Computed values

In the lab, Ba2Mn2Sb2O (P63/mmc) shows a = 4.71, c = 20.04 Å (diffraction). According to DFT-PBEsol, hexagonal Ba2Mn2Sb2O [#194] (remark: not the ground state) has a density of 5.834 g/cm³, a mean distance to the nearest neighbour of 2.520 Å, a lattice constant a of 4.644 Å, a lattice constant c of 19.63 Å and a mean distance from the Sb site to its 3 nearest neighbours of 2.768 Å.
According to rev-vdW-DF2, trigonal MgIn2H8 [#164] has a density of 2.688 g/cm³, a mean distance to the nearest neighbour of 1.785 Å, a lattice constant a of 5.529 Å, a lattice constant c of 6.113 Å and a mean distance from the In site to its 4 nearest neighbours of 1.779 Å.
In experiments on NbO2 (P42/mnm), the density is 5.9 g/cm³ (rutile type) and a = 4.84 Å (rutile). According to DFT-PBE, rutile niobium dioxide has a density of 5.769 g/cm³, a mean distance to the nearest neighbour of 2.031 Å, a lattice constant a of 4.962 Å, a lattice constant c of 2.920 Å and a mean distance from the Nb site to its 6 nearest neighbours of 2.062 Å.
At the DFT-PBEsol level, NaSbF6 [Fm-3m] (+1.6% uniaxial strain along [110]) shows a density of 2.860 g/cm³, a mean distance to the nearest neighbour of 1.958 Å, a shortest distance from F to its first shell of neighbours of 1.909 Å, a longest distance from F to its first shell of neighbours of 1.909 Å and a mean transverse strain of -0.590 %.
As measured, Ta0.5Hf0.5C (alloy, rock salt, Fm-3m) has a density of 13.6 g/cm³ (X-ray diffraction). At the DFT-PBE level, tetragonal HfTaC2 [#123] shows a density of 13.48 g/cm³, a mean distance to the nearest neighbour of 2.270 Å, a lattice constant a of 3.225 Å, a lattice constant c of 4.539 Å and a mean distance from the Hf site to its 6 nearest neighbours of 2.277 Å.
As measured, MgTe (P63mc) has a density of 3.85 g/cm³ (wurtzite) and a = 4.54, c = 7.395 Å. At the DFT-PBE level, wurtzite magnesium telluride shows a density of 3.659 g/cm³, a mean distance to the nearest neighbour of 2.817 Å, a lattice constant a of 4.607 Å, a lattice constant c of 7.500 Å and a mean distance from the Mg site to its 4 nearest neighbours of 2.818 Å.
Experiment gives AlAs (zincblende, F-43m) a density of 3.76 g/cm³. At the DFT-PBEsol level, WZ aluminum arsenide shows a density of 3.685 g/cm³, a mean distance to the nearest neighbour of 2.459 Å, a lattice constant a of 4.011 Å, a lattice constant c of 6.593 Å and a mean distance from the Al site to its 4 nearest neighbours of 2.462 Å.
According to DFT-PBE, rhombohedral AuSbTe2 [#160] has a density of 6.498 g/cm³, a mean distance to the nearest neighbour of 2.854 Å, a lattice constant a of 4.668 Å, a lattice constant c of 23.32 Å and a mean distance from the Au site to its 4 nearest neighbours of 2.973 Å.